DFT results

PBE+U run on C₂EuGdRe (Pnma, no. 62) finished: magnetic moment per atom = 2.8 μ_B/atom
MS2 run on FeGeSc (P-62m, no. 189), +1% biaxial strain in the (10-10) plane finished: magnetic moment per atom = 0.8 μ_B/atom
PBEsol run on NiPt (R-3m), on the lattice of NiCu finished: magnetic moment per atom = 0.4 μ_B/atom; vs observed: unstrained NiPt (disordered, Fm-3m): saturation moment per atom = 0.25 μB (disordered, vibrating sample magnetometer)
SCAN run on NiPS₃ (C2/m, no. 12), +1% biaxial strain in the (001) plane finished: magnetic moment per atom = 0.0 μ_B/atom
PW91 run on L10 FeNi finished: magnetic moment per atom = 1.7 μ_B/atom; vs observed: FeNi (alloy, Fm-3m): saturation moment per atom = 1.64 μB (magnetic induction)
PBE run on AlFeLa₂O₆ (P4/mmm, no. 123), at 10 GPa (remark: doubtful) finished: magnetic moment per atom = 0.2 μ_B/atom
LDA run on CsCl-type MgTm finished: magnetic moment per atom = 0.6 μ_B/atom
LDA run on CoPt2Fe (Pmmm) finished: magnetic moment per atom = 1.4 μ_B/atom
LDA run on As₂CoMn (Pmn2₁, no. 31), at 8 GPa finished: magnetic moment per atom = 0.2 μ_B/atom
PBE+U run on Ba₆Cr₂O₁₈W₃ (R-3m, no. 166) finished: magnetic moment per atom = 0.0 μ_B/atom
revPBE run on Co5Cu3 (Fmm2), -1.5% biaxial strain in the (010) plane finished: magnetic moment per atom = 1.0 μ_B/atom
PBEsol run on NbCoAl2 (P4/mmm) finished: magnetic moment per atom = 0.1 μ_B/atom
PBEsol run on K2OsBr6 (Fm-3m), +1% uniaxial strain along [001] finished: magnetic moment per atom = 0.2 μ_B/atom
PBE run on cubic Laves phase Co₂Ta, +3.6% uniaxial strain along [001], other dimensions held finished: magnetic moment per atom = 0.3 μ_B/atom
PBE run on VNbO4 (I-4m2), spins alternating (101) planes finished: magnetic moment per atom = 0.0 μ_B/atom
PW91 run on hexagonal perovskite Cl₃NiRb finished: magnetic moment per atom = 0.4 μ_B/atom